Calculated properties

Crystal & Symmetry & System & Functional & Remark & Result & measured \\
\hline
wurtzite magnesium telluride & - & - & PBEsol+D3 & - & polycrystalline shear modulus in the Voigt-Reuss-Hill approximation 10.28 GPa; modulus of elasticity (Hill average) 28.35 GPa; single-crystal elastic constant C11 55.03 GPa; single-crystal elastic constant C12 34.64 GPa; single-crystal elastic constant C13 29.36 GPa & - \\
Mn2CoNiP2 & Pmn21 & +4.5% biaxial strain in the (001) plane & LDA & - & magnetic moment per atom 0.84 Bohr magnetons per atom & - \\
MgZnSe2 & P3m1 & - & SevenNet-l3i5+D3(BJ) (machine-learned potential) & without LO-TO splitting & highest phonon wavenumber at q = 0 (without LO–TO splitting) 290 cm⁻¹ & - \\
Tl2Ti3MnO9 & C2/m & - & PBE+U & - & heat of formation -2.66 eV per atom & - \\
Zr2Nb3C2N3 & Cm & uniaxial [100] strain of +4.5% & PBEsol & - & atomic volume 11.5 Å^3/atom & - \\
VPtS4 & P2/m & on the lattice of VPtSe4 & PBE+D3(BJ) & - & density of states N(E) averaged over approximately E_F ± 0.2 eV 0.469 states/eV per atom; spin polarization near E_F 70.62 %; maximum local spin moment 1.222 Bohr magnetons & - \\
BN (boron nitride) & - & 2D form, ε_xx = +2.4%, other strain components zero, x ∥ shortest lattice vector & PBE & - & lowest zone-center optical phonon frequency (negative if imaginary) 807.3 cm⁻¹ & - \\
MgMnSe2 & I4_1/amd & - & r²SCAN+rVV10 & - & magnetic moment per atom 0.00 Bohr magnetons per atom & - \\
ZnGeCS & Pmm2 & - & rev-vdW-DF2 & doubtful & orientationally averaged effective hole mass (harmonic average) 0.581 m_0 & - \\
NbNiV2Si4 & Pmm2 & - & PBEsol & - & mass per unit volume 5.780 g cm⁻³; mean nearest-neighbour (NN) spacing 2.437 angstrom; lattice parameter along the a axis 3.311 angstrom; b 7.277 angstrom; c-axis lattice parameter 4.362 angstrom; ⟨d_NN⟩ (Ni site, 12-fold coordination) 2.633 angstrom & - \\
CoNiSn4 & R-3m & - & PET-OMat-S (machine-learned potential) & - & lowest zone-center optical phonon frequency (negative if imaginary) 70.95 cm⁻¹ & - \\
TiBiFe2O6 & R3 & -0.8% uniaxial strain along [0001] & PBEsol & - & average transverse strain 0.207 % & - \\
Cu2GaAlTe4 & I-4 & (001) biaxial strain, ε = +1% & PBEsol & - & calculated E_g (direct) 0.600 eV & Cu2GaAlTe4 (alloy, I-42d): band gap = 1.65 eV (film, optical absorption) \\
Te (tellurium) & P3_121 & - & PBEsol & - & lowest zone-center optical phonon frequency (negative if imaginary) 80.23 cm⁻¹ & - \\
BaCaSb4 & Pm & under biaxial strain of +1.6% in the (001) plane, other dimensions fixed & PBE & - & mean nearest-neighbour (NN) spacing 3.135 angstrom; shortest Ca–neighbor distance in the first coordination shell 3.339 angstrom; maximum distance from Ca to its first-shell neighbors 3.686 angstrom & - \\
TiHfO4 & Cmmm & - & PBEsol & - & atomic volume 11.3 Å^3/atom & - \\
Er3Mn8B6 & Fmmm & - & PBE & - & lattice parameter along the a axis 5.108 angstrom; b 9.236 angstrom; c-axis lattice parameter 17.17 angstrom & - \\
NbTaSi2 & P4/mmm & - & PBE & - & calculated E_g 0.00 eV & - \\
Mn5CdS & P4/mmm & - & r2SCAN & - & density of states N(E) averaged over approximately E_F ± 0.4 eV 0.598 states/eV per atom; maximum local spin moment 3.762 Bohr magnetons & - \\
Hf3TiAlSi3 & Pm & - & SCAN & - & density of states N(E) averaged over approximately E_F ± 0.2 eV 0.402 states/eV per atom & - \\
K2TaVS6 & P4/mmm & - & SevenNet-0 (machine-learned potential) & - & atomic volume 21.8 Å^3/atom & - \\
FeTeSe & Pmn2_1 & under uniaxial strain of +1.5% in the [010] direction, other dimensions fixed & B3LYP & - & calculated E_g 1.70 eV & - \\
WN (tungsten mononitride) & P6_3mc & B4-type starting model & r2SCAN & doubtful: it includes the strain energy of another functional's geometry & ΔE (vs. P63mc phase) 180.2 meV/atom & - \\
VSi2C3 & P3m1 & - & SevenNet-l3i5 (machine-learned potential) & - & lowest zone-center optical phonon frequency (negative if imaginary) 40.31 cm⁻¹ & - \\